Formula  Space group  Case  Method  Remark  Result  observed
Cd$_2$HgSeTe$_2$  Cmc2$_1$  Ga$_\text{Cd}$, Ga doping level: 25%  r2SCAN  -  lattice constant a 13.48 Å; lattice constant b 7.913 Å; lattice constant c 7.440 Å; mean distance from the doped site to its 4 nearest neighbours 2.616 Å; change in volume per atom -0.331 %  -
Ca2Cu4AlGe3  C222  -  r2SCAN  -  lattice constant a 5.711 Å; lattice constant b 5.715 Å; lattice constant c 10.47 Å  -
Sc$_2$ZnO$_4$  Fd$\bar{3}$m  S$_\text{O}$, S doping level: 12.5%  HSE06  -  lattice constant a 8.946 Å; mean distance from the doped site to its 4 nearest neighbours 2.399 Å; change in volume per atom 7.452 %  -
chalcopyrite CuAlS$_2$  I$\bar{4}$2d  Pt$_\text{Cu}$, 1-in-8 replacement  r2SCAN  -  lattice constant a 5.303 Å; lattice constant c 10.50 Å; mean distance from the doped site to its 4 nearest neighbours 2.392 Å; change in volume per atom 0.765 %  -
Ca$_2$Ni$_2$Ga$_3$  C2/m  -  r2SCAN  -  lattice constant a 10.38 Å; lattice constant b 3.971 Å; lattice constant c 7.123 Å; density 5.295 g/cm³; mean distance to the nearest neighbour 2.545 Å; β of the conventional cell 119.7 °  -
Zr$_2$GaSb$_3$  P$\bar{4}$m2  Ta$_\text{Zr}$, 1-in-8 replacement  r2SCAN  -  lattice constant a 3.916 Å; lattice constant c 8.716 Å; mean distance from the doped site to its 9 nearest neighbours 2.945 Å; change in volume per atom -1.409 %  -
Ag2GeSiTe4  Fmm2  In substituting for Ge, 1 in 4  r2SCAN  -  lattice constant a 8.401 Å; lattice constant b 9.815 Å; lattice constant c 12.07 Å; mean distance from the doped site to its 4 nearest neighbours 2.962 Å; change in volume per atom 1.052 %  -
1T-PtS$_2$  -  -  r²SCAN+rVV10  -  lattice constant a 3.552 Å; lattice constant c 5.123 Å  a = 3.537 Å (CdI2 type)
1T-NbTe2  P-3m1  Ti substituting for Nb, 1 in 9  r²SCAN+D3(BJ)  -  lattice constant a 3.697 Å; lattice constant c 6.768 Å; mean distance from the doped site to its 6 nearest neighbours 2.744 Å; change in volume per atom -0.724 %  -
ordered CdSe$_{0.875}$Te$_{0.125}$  Pm  -  HSE06  -  lattice constant a 7.151 Å; lattice constant b 8.770 Å; lattice constant c 7.589 Å  -
In2SeS  P63mc  -  r²SCAN+D3(BJ)  -  lattice constant a 3.948 Å; lattice constant c 33.17 Å  -
ordered In$_{0.2}$Ga$_{0.8}$N  Imm2  P$_\text{N}$ (next to 2 Ga and 2 In), 1-in-15 replacement  HSE06  -  lattice constant a 3.273 Å; lattice constant b 16.63 Å; lattice constant c 4.622 Å; mean distance from the doped site to its 4 nearest neighbours 2.309 Å; change in volume per atom 3.905 %  -
Mo$_2$S$_2$SeTe  P$\bar{6}$m2  I$_\text{Se}$, 1-in-6 replacement  r²SCAN+D3(BJ)  -  lattice constant a 3.297 Å; lattice constant c 26.24 Å; mean distance from the doped site to its 3 nearest neighbours 2.810 Å; change in volume per atom 1.689 %  -
La$_8$Al$_2$Ge  C2/m  -  r2SCAN  -  lattice constant a 19.18 Å; lattice constant b 5.369 Å; lattice constant c 6.996 Å; density 5.979 g/cm³; mean distance to the nearest neighbour 3.185 Å; β of the conventional cell 107.3 °  -
Zr$_3$Fe  P4/mmm  Zn$_\text{Fe}$, 1-in-8 replacement  PBEsol  -  lattice constant a 3.203 Å; lattice constant c 7.352 Å; mean distance from the doped site to its 8 nearest neighbours 2.797 Å; change in volume per atom 1.017 %  -
ordered Ge$_{2.5}$Si$_{4.5}$C  Cm  -  r2SCAN  -  lattice constant a 6.479 Å; lattice constant b 3.742 Å; lattice constant c 24.60 Å  -
Mg2VI6  C2/m  -  r²SCAN+D3(BJ)  -  lattice constant a 18.14 Å; lattice constant b 4.129 Å; lattice constant c 8.371 Å; density 4.708 g/cm³; mean distance to the nearest neighbour 2.881 Å; β of the conventional cell 104.4 °  -
ScPdSi  Pnma  -  r2SCAN  -  lattice constant a 6.575 Å; lattice constant b 4.049 Å; lattice constant c 7.444 Å  a = 6.558, b = 4.07, c = 7.416 Å (orthorhombic TiNiSi type, 300 K, powder X-ray diffraction, on the paper's own axes)
ZrRuNiIn  F$\bar{4}$3m  Sc$_\text{Zr}$, 1-in-8 replacement  r2SCAN  -  lattice constant a 6.374 Å; mean distance from the doped site to its 8 nearest neighbours 2.769 Å; change in volume per atom -0.331 %  -
Rh$_5$Pt$_2$  I4/mmm  -  r2SCAN  -  lattice constant a 2.710 Å; lattice constant c 27.02 Å; density 15.14 g/cm³; mean distance to the nearest neighbour 2.681 Å; shortest distance between two atoms 2.664 Å  -
K3YB2O6  Pnnm  Al substituting for B, 12.5% Al  HSE06  -  lattice constant a 6.898 Å; lattice constant b 9.422 Å; lattice constant c 5.582 Å; mean distance from the doped site to its 3 nearest neighbours 1.670 Å; change in volume per atom 2.396 %  -
CoAgAl$_3$  P3m1  Fe$_\text{Al}$ (9-fold site), 1-in-27 replacement  PBEsol  -  lattice constant a 4.132 Å; lattice constant c 5.098 Å; mean distance from the doped site to its 9 nearest neighbours 2.583 Å; change in volume per atom -0.278 %  -
tetragonal SnO  -  -  r²SCAN+D3(BJ)  -  lattice constant a 3.800 Å; lattice constant c 4.769 Å; density 6.497 g/cm³; mean distance to the nearest neighbour 2.221 Å; mean spacing of the layers 4.769 Å  a = 3.796 Å (litharge type (B10)), density = 6.39 g/cm³ (tetragonal)
NaLiTiCrSe4  P2/m  -  r2SCAN  -  lattice constant a 6.524 Å; lattice constant b 3.744 Å; lattice constant c 6.892 Å; density 4.628 g/cm³; mean distance to the nearest neighbour 2.641 Å; mean distance from Na to its 6 nearest neighbours 2.878 Å  -
vacancy-ordered double perovskite K2TiCl6  Fm-3m  Ba substituting for K, 1 in 8  r2SCAN  -  lattice constant a 9.798 Å; mean distance from the doped site to its 12 nearest neighbours 3.399 Å; change in volume per atom -0.688 %  -
Heusler MnCo$_2$Ge  -  Ta$_\text{Ge}$, Ta doping level: 12.5%  PBEsol  -  lattice constant a 5.687 Å; mean distance from the doped site to its 8 nearest neighbours 2.485 Å; change in volume per atom 1.811 %  -
Mg$_2$Ga  P$\bar{6}$2m  -  r2SCAN  -  lattice constant a 7.762 Å; lattice constant c 3.392 Å  -
MgMnRhPt  -  (110) surface slab, ≈9-Å-thick layer  PBEsol  -  lattice constant a 4.319 Å; lattice constant b 6.108 Å; mean distance to the nearest neighbour 2.599 Å; height between the outermost atoms 7.090 Å  -
Ga$_5$AlP$_5$As  P1  Te$_\text{P}$ (site 5 of 5), 1-in-10 replacement  r2SCAN  -  lattice constant a 3.901 Å; lattice constant b 6.924 Å; lattice constant c 10.33 Å; mean distance from the doped site to its 4 nearest neighbours 2.645 Å; change in volume per atom 3.259 %  -
Fe  Fm-3m  Ir substituting for Fe, 1 in 27  PBEsol  doubtful  lattice constant a 3.452 Å; mean distance from the doped site to its 12 nearest neighbours 2.474 Å; change in volume per atom 4.189 %  -
CrRh$_6$Sn  P4/mmm  -  r2SCAN  -  lattice constant a 3.846 Å; lattice constant c 7.711 Å  -
In$_6$N$_5$As  P31m  -  r2SCAN  -  lattice constant a 6.348 Å; lattice constant c 5.932 Å  -